C5H18CeClO10 (P-1): calculated and measured properties

Volume
- calculated, r2SCAN+rVV10: 8.92 Å³/atom
- experiment: 9.37 Å³/atom (100 K, diffraction)